When RhGa (Pm-3m) is measured, the volume is 13.55 Å³/atom (diffraction). At the r2SCAN+rVV10 level, B2 RhGa in Pm-3m shows a volume of 13.4 Å³ per atom.
At the r2SCAN+rVV10 level, CuNiCoSnS4 in P21 shows a volume of 18.8 Å³ per atom.
At the r2SCAN level, NaLaReTcO6 in R3, no. 146 shows an energy of formation of -2.25 eV per atom.
According to r2SCAN, LaCo14B2 in I4/mmm, no. 139 has an energy of formation of -0.06 eV per atom.
At the r2SCAN+U+rVV10 level, Na2FeI4 in Amm2 shows a net moment per magnetic atom with spins free to turn of 0.00 μB.
At the r2SCAN level, NiIr in R-3m, no. 166 (remark: the crystal is unstable) shows an energy given off on taking up solid S of 1.14 eV per S atom.
According to r2SCAN, the RuOs2O6(011) surface in Pnnm, no. 58 has a surface energy of 1.63 J/m².
According to r2SCAN, the LiAgSn2F10·2H2O(01-1) surface in P1, no. 1 has a surface energy of 0.29 J/m².
According to PBEsol, Ba3NiPd5 in P-3m1, no. 164 (compare: mixture) has a volume in PBEsol of 19.99 Å³ per atom and a formation energy in PBEsol of -0.502 eV per atom.
According to r2SCAN, Sc3MoN5 in P2/m, no. 10 has a net moment of 0.00 μB per atom.
According to r2SCAN, Be2BO2(BO3) in Ima2, no. 46 has an energy of formation of -2.75 eV per atom.
According to r2SCAN, As4Te4 in P2_1/c, no. 14 has a bulk modulus of 9 GPa.
At the r2SCAN level, Mn3P in Pm-3m shows a bulk modulus of 97 GPa.
As measured, FeF3 (Fd-3m) has an ordered moment of 3.32 μB (for Fe, by neutron scattering). As measured, FeF3 (R-3c) has a saturation magnetisation of 0.004 T (300 K, weak ferromagnetic moment). At the r2SCAN+U level, FeF3 in P222_1, no. 17 shows a largest atomic moment of 4.07 μB, a magnetisation of 0.00 T and a lead of parallel spins over the best other order of -99 meV per magnetic atom.
At the r2SCAN level, the YPON2(101) surface in Pnma, no. 62 (remark: perhaps lowered by a distortion) shows a surface energy of 0.38 J/m².
According to HSEsol, Ba2Sb2Te5 in P2_1/c, no. 14 (spin-unpolarized) has a calculated least direct gap of 1.23 eV and a density of 6.05 g/cm³.
At the r2SCAN+rVV10 level, Fe2SiO3Se in P-1, no. 2 shows a largest atomic moment of 3.45 μB, a magnetisation of 0.00 T and a lead of parallel spins over the best other order of -98 meV per magnetic atom.
At the r2SCAN level, MnCo2Ir in P4/mmm shows a density of 11.91 g/cm³, an energy above competing phases of 142 meV/atom, a cohesive energy of 5.04 eV/atom and a states at Fermi level of 0.53 per eV per atom.
At the r2SCAN level, Th2Mn2In in Cmmm, no. 65 shows an energy of formation of -0.14 eV per atom.
At the r2SCAN+rVV10 level, C3HBN in P-3m1, no. 164 shows an energy of formation of -0.49 eV per atom.
At the r2SCAN+rVV10 level, BiSbS in P3m1, no. 156 shows a volume of 28.7 Å³ per atom.
According to Boltzmann equation in PET-MAD, on a structure that the potential relaxed and DFT didn't, BaSrLaSc2AlO8 in Pc (temperature: 300) has a share of the lattice thermal conductivity that is tunnelling between modes at 300 K by the Boltzmann equation in a learned potential of 31.00 %, a share of the heat-carrying phonons' scattering that is by four-phonon collisions at 300 K by the Boltzmann equation in a learned potential of 9.0 %, a free path beyond which half of the heat is carried at 300 K by the Boltzmann equation in a learned potential of 14.1 nm, a lattice thermal conductivity along a at 300 K by the Boltzmann equation in a learned potential of 1.81 W/(m K), a lattice thermal conductivity along b at 300 K by the Boltzmann equation in a learned potential of 1.95 W/(m K) and a lattice thermal conductivity along c at 300 K by the Boltzmann equation in a learned potential of 2.66 W/(m K).
At the r2SCAN+rVV10 level, the pyrochlore Bi2Tc2O7(100) surface shows a surface energy of 1.41 J/m².
According to r2SCAN, AlTi4Mo16S32 in P-43m, no. 215 has a shear modulus of 39 GPa and a Young's modulus of 104 GPa.
At the r2SCAN+U level, CsFe3V2O10 in R3, no. 146 shows a shear modulus of 28 GPa and a Young's modulus of 75 GPa.
At the r2SCAN level, Cu2NbO3 in P2_1/m, no. 11 shows an energy of formation of -1.67 eV per atom.
At the r2SCANh level, Sm2MgO4 in Pbam, no. 55 shows a density of 7.04 g/cm³ and an energy above competing phases of 140 meV/atom.
At the r2SCAN level, Cu6In in R-3 shows a density of 9.18 g/cm³, an energy above competing phases of 37 meV/atom, a cohesive energy of 3.66 eV/atom and a states at Fermi level of 0.28 per eV per atom.
At the r2SCAN+rVV10 level, stannite Ag2CdGeSe4 shows an energy of formation of -0.34 eV per atom.
According to r2SCAN, CaMnBeP2 in P21/c has a net moment of 0.00 μB per atom.
At the r2SCAN+U level, the Pb3Fe4O9(11-20) surface in R-3, no. 148 shows a surface energy of 0.72 J/m².
At the r2SCAN level, CuGa3O6 in P-31m shows a density of 5.98 g/cm³, an energy above competing phases of 232 meV/atom and a cohesive energy of 4.44 eV/atom.